## orthorhombic magnesium cadmium selenide Mg5Cd2Se7 (space group Immm)
MS2 results
mean electron mass: 0.35 m_e

## monoclinic tantalum niobium vanadium carbide Ta4NbVC4 (space group C2/m)
PBE results
energy of formation: -0.61 eV/atom

## rhombohedral BiSnSbTe4 (space group R3m)
SCAN results
remark: doubtful: the gap is so narrow that the bands may be inverted
hole mass (harmonic mean over directions): 0.053 m_e

## rhombohedral Sb2SeTe2 (space group R3m), nanosheet, number of layers: 2
HSE06@PBE results
theoretical band gap: 0.60 eV
measured: bulk Sb2SeTe2 (alloy, R-3m): band gap 0.24 eV (300 K, infrared transmission)

## face-centered cubic cadmium(001), 9.0 Å thick film
PBE+SOC results
remark: doubtful
density of states within about 0.2 eV of the Fermi level: 0.379 states/eV per atom

## wurtzite cadmium sulfide
PET-MAD-S 1.6 (machine-learned potential) results
volume: 25.4 Å³/atom
measured: volume 25.12 Å³/atom (diffraction)

## cubic barium titanate
PBE results
energy of formation: -3.09 eV/atom
measured: BaTiO3 (P4mm): formation enthalpy -1659.8 kJ/mol (298 K)

## cubic cuprous oxide (Cu2O) (space group Pn-3m), (111) facet, 4.9 Å thick film
PBEsol results
surface energy: 0.91 J/m2

## orthorhombic TiGeO4(010) (space group Cmmm), 12.9 Å thick film
PBEsol results
ionization energy: 7.79 eV

## monoclinic chromium manganese oxide CrMnO4 (space group P21/m), N replacing O (NO) (next to 2 Cr and 1 Mn), doped with 12.5% nitrogen
LDA results
theoretical gap between filled and empty levels: 0.000 eV

## trigonal NbSeTe (space group P-3m1)
optB88-vdW results
remark: doubtful
density of states within about 0.4 eV of the Fermi level: 0.763 states/eV per atom

## CuNi (space group P4/mmm), (110) surface, 7.0 Å film
PBE results
density of states within about 0.2 eV of the Fermi level: 1.109 states/eV per atom
spin polarisation near the Fermi level: -62.74 %
largest spin moment on one atom: 0.682 μB

## LaPtIn (space group P-62m)
r2SCAN results
volume: 24.0 Å³/atom

## monoclinic scandium yttrium nitride Sc4YN5(100) (space group C2/m), 18.8 Å thick film
HSE06 results
theoretical band gap: 1.15 eV

## cubic lanthanum ruthenium phosphide LaRu4P12 (space group Im-3), Mn replacing Ru (MnRu), site fraction 1/8
vdW-DF-C09 results
density of states within about 0.4 eV of the Fermi level: 0.227 states/eV per atom
spin polarisation near the Fermi level: -36.07 %
net spin moment of the cell: 2.186 μB
largest spin moment on one atom: 2.077 μB

## tetragonal niobium antimonide Nb5Sb4(001) (space group I4/m), 3.6 Å thick film
MACE-MPA-0 (machine-learned potential) results
surface energy: 1.40 J/m2

## Al2NP (space group R-3m), neutral O interstitial, 28-atom cell, from the pure elements
PBEsol results
defect formation energy: -2.84 eV

## trigonal TiSi5C6 (space group P3m1), neutral vacant Si site (VSi) (site 2 of 5), supercell size: 48 atoms, reference: pure elements
PET-OMat-S (machine-learned potential) results
defect formation energy: 6.65 eV

## rock-salt tin antimonide (space group Fm-3m), neutral vacant Sn site (VSn), 32-atom supercell
r2SCAN results
mean outward shift of the defect site's first shell of neighbours: 0.032 Å
largest shift of a host atom: 0.032 Å

## cubic BaHg intermetallic (space group Pm-3m), neutral vacant Ba site (VBa), 32-atom supercell
PBEsol results
mean outward shift of the defect site's first shell of neighbours: 0.130 Å
largest shift of a host atom: 0.164 Å

## rhombohedral indium gallium aluminum phosphide In2GaAl2P5 (space group R3m)
r2SCAN results
energy of formation: -0.52 eV/atom

## monoclinic La4S5O(010) (space group Cm), 4.3 Å thick film
MACE-MPA-0 (machine-learned potential) results
surface energy: 0.54 J/m2

## monoclinic barium yttrium indium telluride Ba2YInTe5 (space group P21), Sb replacing Te (SbTe) (next to 2 Y), site fraction 1/20
r2SCAN results
net spin moment of the cell: 1 μB
largest spin moment on one atom: 0.355 μB

## In2GaP2As (space group P3m1)
PBEsol results
lattice constant a: 4.092 Å
lattice constant c: 20.26 Å